First-principles data

At the PBE+D3(BJ) level, the (111) facet of cubic Mg3Bi in Pm-3m, #221 (13.2 Å film) shows an E_vac − E_F of 3.94 eV.

At the HSE06@PBE level, hexagonal InGaSe2 in P63mc, #186 shows a theoretical smallest direct gap of 1.059 eV.

At the SevenNet-l3i5+D3(BJ) (machine-learned potential) level, a 2D slab of orthorhombic Sn3ZnO4 in Pmm2, #25 (2 layers) shows a cleavage energy E_cl of 0.41 J m-2.

According to rev-vdW-DF2, neutral antisite antimony on the germanium sublattice (Sb_Ge) in rhombohedral GeSb2Te4 in R3m, #160 (28-atom cell) has an average outward movement of the atoms coordinating the defect site of 0.098 angstrom and a maximum host-atom displacement Δr_max of 0.129 angstrom.

According to GGA-PBE, TiWGe in P-62m has a theoretical bandgap of 0.00 eV.

At the GGA-PBEsol level, a mercury-for-aluminum substitution (Hg_Al) in orthorhombic Sc2AlN3 in Immm, #71 (under -1.5% of biaxial strain in the (001) plane ({110} on the underlying cubic axes), 1 in 5) shows a unit-cell parameter a of 3.015 angstrom, a unit-cell edge length b of 4.353 angstrom, a c of 9.329 angstrom, an average distance from the dopant site to its 6 nearest neighbors of 2.316 angstrom and a relative variation of the volume per atom of 1.325 %.

At the revPBE level, tetragonal LaAu2Si2 in I4/mmm, #139 shows a D(E) averaged from about 0.4 eV below to about 0.4 eV above E_F of 0.267 states/eV per atom.

At the vdW-DF2 level, a sheet of graphite (C) in P63/mmc (1 layer) shows a cleavage energy E_cl of 0.42 J m-2.

At the GGA-PBEsol level, monoclinic Si3GeO8 in C2, #5 shows a volume of 14.8 Å3/atom.

At the PBE+D4 level, InGaSeTe in P3m1 shows a theoretical width of the largest electronic gap close to E_F of 0.226 eV and a theoretical E_LUMO − E_HOMO of 0.226 eV.

According to MACE-MPA-0 (machine-learned potential), a neutral Cl vacancy in Mg2CdPI2Cl in P4/mmm (28-atom cell, from the pure elements) has a ΔE_f of 2.65 eV.

At the optB88-vdW level, the (10-10) facet of trigonal LiSbTe2 in P-3m1, #164 (14.8 Å film) shows an ionization potential of 5.17 eV.

At the GGA-PBE level, Mg6AlSn in P-6m2 shows a bulk modulus K of 43 GPa.

At the GGA-PBEsol level, monoclinic ZrTi3S8 in Cm, #8 shows a formation enthalpy of -1.25 eV/atom.

At the GGA-PBEsol level, rhombohedral Mg2AsCl in R3m, #160 shows a volume of 25.9 Å3/atom.

According to GGA-PBEsol, Ge7Si in R3 has a D(E) averaged from about 0.4 eV below to about 0.4 eV above E_F of 0.192 states/eV per atom.

According to GGA-PBE, the (110) facet of orthorhombic NaGe2N3 in Cmc21, #36 (15.1 Å film) has an ionization potential of 4.64 eV.

According to GGA-PBE, neutral hydrogen at an interstitial site (H_i) in tetragonal HfAl in P4/mmm, #123 (32-atom cell) has a D(E) averaged from about 0.4 eV below to about 0.4 eV above E_F of 0.685 states/eV per atom.

According to GGA-PBE, a platinum-for-gold substitution (Pt_Au) in C15 NaAu2 (25% Pt) has a unit-cell parameter a of 7.885 angstrom, an average distance from the dopant site to its 6 nearest neighbors of 2.762 angstrom and a relative variation of the volume per atom of -3.328 %.

According to revPBE, orthorhombic ZrTi7N4 in Amm2, #38 (remark: doubtful: it includes the strain energy of another functional's geometry) has a formation enthalpy of -1.32 eV/atom.

Measurements on MgGeO3 (Pbca) find an optical gap of 5.68 eV (polycrystal, 295 K, diffuse reflectance). At the HSE06@PBE level, MgGeO3 in R32 shows a theoretical bandgap of 4.43 eV.

At the GGA-PBEsol level, a 2D slab of Bi4Sb2Te9 shows an ionization potential of 5.16 eV.

According to PBEsol+D3(BJ), In2AlGa3N6 in Cm has a formation enthalpy of -0.73 eV/atom.

According to PBEsol0, rhombohedral MgBi2TiS6 in R3, #146 has a theoretical width of the largest electronic gap close to E_F of 2.229 eV and a theoretical E_LUMO − E_HOMO of 2.229 eV.